Formula & Symmetry & Case & Theory & Remark & Result & lab value \\
\hline
Ta$_6$Mo & I4/mmm & - & EAM (force field) & - & cell volume per atom 18 Å³/atom & - \\
LiTaO2 & P63/mmc & - & HSE & - & calculated electronic band gap 2.7 eV & - \\
GaSe & Fm-3m & - & DFT-LDA & - & cell volume per atom 20 Å³/atom & GaSe (P63/mmc): volume = 24.13 Å³/atom (diffraction) \\
TaMoTe$_4$ & Amm2 & - & revTPSS & doubtful: it includes the strain energy of another functional's geometry & ΔE$_f$ -0.3 eV/atom & - \\
Ga$_4$Al$_2$PSb$_5$ & P3m1 & +0.75% uniaxial strain along [1-100] & SevenNet-0 (machine-learned potential) & - & cell volume per atom 28 Å³/atom & - \\
RbAu$_2$PSe$_4$ & I222 & +1.5% biaxial strain in the (001) plane & HSE & - & cell volume per atom 31 Å³/atom & - \\
C$_{14}$H$_{18}$Ag$_2$Cl$_4$As$_2$ & C2/m & - & r²SCAN & - & DOS within ~0.4 eV of E$_F$ 0.078 states/eV per atom & - \\
MgSmPd4In2 & R-3m & - & GGA-PBEsol & - & ΔE$_f$ -0.6 eV/atom & - \\
NbTiN & P4/nmm & - & MACE-MPA-0 (machine-learned potential) & - & C$_{44}$ 83.19 GPa; Hill-averaged Poisson ratio 0.293; longitudinal acoustic velocity (polycrystalline average) 7.070 km s⁻¹; v$_t$ (polycrystal) 3.824 km s⁻¹; elastic Debye temperature θ$_D$ 542.3 K & - \\
LuTaSe4 & P2/c & +5.4% shear strain between [001] and [010] & PET-OMat-S (machine-learned potential) & - & E$_{strain}$ 4.587 meV atom⁻¹; shearing stress 1.119 GPa & - \\
TaCoIrAl5 & Pmm2 & - & GGA-PBEsol & without LO-TO splitting & highest phonon wavenumber at q = 0 (without LO–TO splitting) 403 cm^-1 & - \\
Rb$_2$VBr$_5$ & I4mm & -1.6% uniaxial strain along [001] & PBEsol+DMFT & - & largest local d moment surviving at long times in the paramagnet 2.059 μ_B; instantaneous d-shell moment (maximum over sites) 2.298 μ_B & - \\